First-principles data

G0W0 with spin-orbit coupling gives Tl4BaCl6 (P4/mmm) a calculated band gap Eg of 4.0 eV.
r2SCAN gives ZrCrB4 (Cmmm) a calculated band gap Eg of 0.0 eV.
HSE06 gives Sr2(BH4)I3 (Pm) a calculated band gap Eg of 4.8 eV.
HSE06 gives Ga4GeSiTe2 (P-42c) a calculated band gap Eg of 1.1 eV.
r2SCAN predicts that ScTiN (Imma) has a calculated band gap Eg of 0.0 eV.
r2SCAN predicts that NaCa3SbO6 (C2/c) has a calculated band gap Eg of 3.8 eV.
GW (G0W0@r²SCAN) predicts that TaNbO4Cl2 (P21/m) (start: r²SCAN) has a calculated band gap Eg of 3.9 eV.
PBEsol gives SrAuSn3 (P4/nmm) a calculated band gap Eg of 0.0 eV.
HSE06 gives Ac(HF2)3 (Pm-3) a calculated band gap Eg of 10.3 eV.
HSE06 gives AgP2 (P2_1/c) a calculated band gap Eg of 1.2 eV.
r²SCAN+rVV10 gives CsSnSb (Pnma) a calculated band gap Eg of 1.5 eV.
DD-r²SCANH with spin-orbit coupling predicts that Ag2Te (Cmcm) has a calculated band gap Eg of 1.3 eV. In the lab, Ag2Te (P21/c) shows a band gap of 0.06 eV.
r2SCAN predicts that KNa2Cu3Bi2 (R-3m) has a calculated band gap Eg of 0.6 eV.
HSE06 predicts that Cs3CdH5 (I4/mcm) has a calculated band gap Eg of 3.6 eV.
PBE predicts that TcRhSi2 (P2_1) has a calculated band gap Eg of 0.0 eV.
r2SCAN gives NiAlSi (F-43m) a calculated band gap Eg of 0.0 eV.
r2SCAN gives LaNi2 (P6/mmm) a calculated band gap Eg of 0.0 eV. Experimentally, LaNi2 (phase not stated) has a band gap of 0 eV (a metal, no gap).
r²SCAN+rVV10 predicts that MgPd2 (Pnma) has a calculated band gap Eg of 0.0 eV.
HSE06 gives Na4H3(OH) (R3m) a calculated band gap Eg of 4.6 eV.
DD-r²SCANH with spin-orbit coupling gives Rb3(NO2)Br2 (P1) a calculated band gap Eg of 7.3 eV.
HSE06 predicts that LiSrGaH6 (F-43m) has a calculated band gap Eg of 2.1 eV.
HSE06 predicts that BiThO3(IO3) (Pca21) has a calculated band gap Eg of 3.5 eV.
r2SCAN predicts that KLiBr2 (Cmc2_1) has a calculated band gap Eg of 5.2 eV.
r2SCAN gives NaAu(SO4)2 (P2_1/c) a calculated band gap Eg of 2.3 eV.